Computed values

compound & space group & case & theory & cell volume per atom [Å³/atom] & experimental value \\
\hline
Zn3Al5 & Cmmm & - & PBEsol & 15.6 & - \\
L10 CdPd & - & - & r²SCAN & 16.9 & volume = 16.64 Å³/atom (diffraction) \\
Y2Co4AlGa3 & Amm2 & - & PBEsol & 15.6 & - \\
tetragonal MgCaS2 & P4/mmm, #123 & - & HSE06 & 20.5 & - \\
tetragonal ZnCuAgGeTe4 & I-4, #82 & - & PBEsol & 28.1 & - \\
monoclinic SrH2PbO2BrCl & Cm, #8 & - & r²SCAN & 18.8 & - \\
zinc-blende ZnS & F-43m, #216 & -1% isotropic strain within the (111) plane & Stillinger-Weber (force field) & 19.6 & unstrained ZnS (F-43m): volume = 19.84 Å³/atom (diffraction) \\
trigonal In3Pd2 & P-3m1, #164 & - & HSE03 & 20.1 & - \\
alpha-V2O5 & Pmmn, #59 & +1.5% isotropic strain within the (100) plane & MACE-MPA-0+D3(BJ) (machine-learned potential) & 13.4 & unstrained V2O5 (Pmmn): volume = 12.80 Å³/atom (292 K, diffraction) \\
epsilon-Fe & - & -1.5% isotropic strain within the (11-20) plane & r²SCAN & 9.7 & unstrained Fe (Im-3m): volume = 11.78 Å³/atom (diffraction) \\
cubic MnZr3O & Pm-3m, #221 & -3% [110] uniaxial strain & HSE06 & 17.4 & - \\
rhombohedral Hf3Ge3N8 & R-3m, #166 & - & r2SCAN+D3(BJ)-ATM & 11.6 & - \\
tetragonal MgSrO2 & I4_1/amd, #141 & - & r2SCAN+D3(BJ) & 13.4 & - \\
SnCdHgZnS4 & Pm & - & r²SCAN & 26.6 & - \\
Mg2TiSn & P4/mmm & - & AM05 & 19.5 & - \\
rhombohedral HfBaSe3 & R-3c, #167 & - & MACE-MPA-0 (machine-learned potential) & 28.3 & - \\
tetragonal NiZr4Si & I422, #97 & - & PBEsol & 18.2 & - \\
Ti2Cr3Mo & R-3m & - & OFR2 & 13.9 & - \\
TiIrRhPt & Pmmm & +3% uniaxial strain along [100] & PBEsol & 14.3 & - \\
tetragonal Zr3Pb4O10 & I4/mmm, #139 & - & WC & 14.8 & - \\
Cs2Sn2Cl5I & Amm2 & -2% biaxial strain in the (001) plane & mBEEF & 37.2 & - \\
Ga3Al2AsSb4 & Imm2 & - & r²SCAN & 27.8 & - \\
monoclinic GaAgSe2O8 & C2/m, #12 & - & r2SCAN+D3(BJ)-ATM & 13.0 & - \\
Hf3TiCN3 & P4mm & - & PET-OMAD-S (machine-learned potential) & 11.2 & - \\